DFT results

Calculations on the BaPbSe2(0 0 1) surface in C2/c, No. 15 with r2SCAN yield a surface energy γ of 0.24 J/m2.

Calculations on IrAlGe in F-43m, No. 216 with r2SCAN yield a density ρ of 9.66 g/cm3, a cohesive energy (E_coh) of 5.36 eV/atom and a density of states at the Fermi level of 0.513 per eV per atom.

With r2SCAN, we obtain for malayaite (CaSnSiO5) a total magnetic moment per atom of 0.00 μB/atom.

With r2SCAN, we obtain for the ordered Ge0.2Si0.8C(0 0 1) surface in I-4, No. 82 (remark: may be polar) a surface energy γ of 3.39 J/m2.

Experiment gives MgCrO4 (Cmcm) a volume of 11.78 Å³/atom (diffraction). With r2SCAN, we obtain for magnesium chromate in P-1, No. 2 a V/N of 13.9 Å³ per atom.

With HSE06, we obtain for Sr3GeO in Pnma a theoretical smallest direct band-gap energy E_g,dir of 0.74 eV and a theoretical fundamental gap including spin–orbit effects of 0.70 eV.

With r2SCAN, we obtain for Zr4Fe7Si in R-3m, No. 166 (remark: the magnetic order is undecided) a maximum atomic magnetic moment μ_max of 2.51 μB, a magnetization of 0.76 T, an absolute value of the spin polarization at E_F of 13 % and a lowest energy among non-FM spin configurations, referenced to FM of 3 meV per magnetic atom.

Calculations on Pt4Ga3Ge4 in R3m, No. 160 with r2SCAN yield a total magnetic moment per atom of 0.00 μB/atom.